First-principles data

crystal & space group & case & method & remark & result & measured \\
\hline
AlB3N4 & Imm2 & - & PBE+D3(BJ) & - & electron effective mass 0.66 m₀ & - \\
ordered Zr0.5Ti0.5O2 & I-4m2 & (001) in-plane biaxial strain of -2% & rigid-ion Morse (force field) & - & average volume per atom 13 Å³/atom & - \\
Cu7AuIn4 & P2/m & - & r²SCAN & - & ρ 10.01 g/cm³; mean NN distance 2.643 angstrom; a-axis lattice constant 5.427 angstrom; b lattice parameter 4.370 angstrom; unit-cell parameter c 7.702 angstrom; β (conventional cell) 90.64 deg & - \\
Ru4CoNiAl6 & Cmmm & (001) in-plane biaxial strain of +2% & r²SCAN & - & net magnetization 0.0 μB per atom & - \\
WO3 & P-42_1m & - & GGA-PBE & doubtful & calculated band gap Eg 1.2 eV & WO3 (phase not stated): band gap 2.8 eV (orthorhombic) \\
ordered Mg0.5Zn0.5O & Pm & strained +2.25% in shear between [001] and [010] & HSE06@PBE & - & calculated direct gap Eg,dir 3.435 eV & Mg0.5Zn0.5O (alloy, P63mc): band gap 4.5 eV (film) \\
TiPtSiGe & Pmc2_1 & (001) in-plane biaxial strain of +1.5% & GGA-PBEsol & doubtful: it relaxed to a cell whose proportions differ from the given one's by over 8% & average volume per atom 16 Å³/atom & - \\
D022 VPt3 & I4/mmm & - & GGA-PBE & not the ground state & ρ 17.67 g/cm³; mean NN distance 2.747 angstrom; a-axis lattice constant 3.885 angstrom; unit-cell parameter c 7.923 angstrom; ⟨d⟩ from the Pt site to its 12 NNs 2.765 angstrom & a = 3.86 Å (TiAl3 type (DO22)) \\
Ga3P3H2 & - & sheet & GGA-PBEsol & doubtful & ionization energy 3.5 eV & - \\
NaNbO3 & R3c & -1.5% uniaxial strain along [0001] & vdW-DF2 & - & elastic strain energy 1.992 meV per atom; tension-positive uniaxial stress -2.132 GPa & - \\
IrSn2 & Fm-3m & at 1 GPa & SCAN & - & average volume per atom 21 Å³/atom & IrSn2 (Fm-3m) at ambient pressure: volume 21.22 Å³/atom (diffraction) \\
Hf2ZrS6 & C2/m & (001) in-plane biaxial strain of -3% & PET-OMat-S+D3(BJ) (machine-learned potential) & without LO-TO splitting & top zone-centre optical mode 349 cm-1 & - \\
Ge4S2SeTe & Pm & - & LDA & - & electron effective mass 0.21 m₀ & - \\
PtTe & R-3m & - & optB86b-vdW & - & calculated band gap Eg 0.0 eV & band gap 0 eV (a metal, no gap) \\
ScBN2 & Cm & on the lattice of AlBN2 & PBE+D3(BJ) & - & average DOS within approximately ±0.4 eV of the Fermi level 0.194 states/eV per atom & - \\
Na2HCl & R-3m & (10-10) in-plane biaxial strain of -1% & GGA-PBE & - & min. optical phonon freq. at Γ (imag. as negative) 123.7 cm-1; mean electronic dielectric constant ε∞ 2.768; direction-averaged n(0) 1.664 & - \\
Hg4SiS6 & Cc & - & AM05 & - & calculated band gap Eg 0.6 eV & - \\
LaYAl2O6 & Imm2 & - & r²SCAN & - & min. optical phonon freq. at Γ (imag. as negative) 28.62 cm-1; mean electronic dielectric constant ε∞ 4.150; direction-averaged n(0) 2.037 & - \\
simple cubic Bi & Pm-3m & - & vdW-DF-cx & - & bulk modulus K 52 GPa & Bi (R-3m): bulk modulus 33 GPa (298 K) \\
ZrMoO5 & I4mm & - & CHGNet 0.3.0 (machine-learned potential) & - & min. optical phonon freq. at Γ (imag. as negative) -131.1 cm-1 & - \\
InGaSeTe & P-3m1 & - & PBE+D3(BJ) & - & bulk modulus K 27 GPa & - \\
HfTa5C6 & P-3m1 & - & r²SCAN & - & ρ 14.14 g/cm³; mean NN distance 2.237 angstrom; a-axis lattice constant 3.174 angstrom; unit-cell parameter c 15.55 angstrom; ⟨d⟩ from the Hf site to its 6 NNs 2.290 angstrom & - \\
CdZn2In2O6 & R3m & (11-20) in-plane biaxial strain of -1.6% & GGA-PBE & - & electron effective mass 0.13 m₀ & - \\
Cu2InGaO4 & P-3m1 & - & GGA-PBE & without LO-TO splitting & top zone-centre optical mode 692 cm-1 & - \\